Compound; Space group; Case; Functional; Remark; Top optical phonon [cm⁻¹]; experimental value
Rb4Au4Se2TeS; Imm2; -; HSE06; without LO-TO splitting; 325; -
tetragonal Mg2ScPd3; P4/mmm; uniaxially strained by -1.5% along [110]; PET-OMAD-S (machine-learned potential); without LO-TO splitting; 291; -
Sr5Se4Te; I4/m; -; PET-OMat-S+D3(BJ) (machine-learned potential); without LO-TO splitting; 172; -
orthorhombic ZnV2O6; Amm2; -; r²SCAN; without LO-TO splitting; 1078; ZnV2O6 (C2/m): highest zone-centre phonon = 914 cm⁻¹ (powder, Raman)